Task: estimate the r2SCAN+U result for triclinic NiCu7Sr16O28 in P1.
Answer: mean atomic volume 14 Å³ per atom

Task: estimate the r²SCAN result for trigonal SnSrTeO6 in P312.
Answer: mean atomic volume 15 Å³ per atom

Q: What does r²SCAN give for triclinic FeCa5Si6O18 in P-1?
A: The mean atomic volume is 13 Å³ per atom.

Task: estimate the r2SCAN+rVV10 result for tetragonal yttrium oxyfluoride.
Answer: mean atomic volume 13 Å³ per atom
Experimentally, YOF (R-3m) has a volume of 13.10 Å³/atom (diffraction).

Q: What does r2SCANh give for triclinic Nb8CuLi3O22 in P1?
A: The mean atomic volume is 12 Å³ per atom.

Q: What does r2SCAN+rVV10 give for tetragonal ordered In0.75Ga0.25Te in I-42m?
A: The mean atomic volume is 31 Å³ per atom.

Task: estimate the LDA result for monoclinic Ca5SrO6 in C2/m.
Answer: mean atomic volume 14 Å³ per atom

Task: estimate the r2SCAN+rVV10 result for NiGaSn in F-43m.
Answer: mean atomic volume 17 Å³ per atom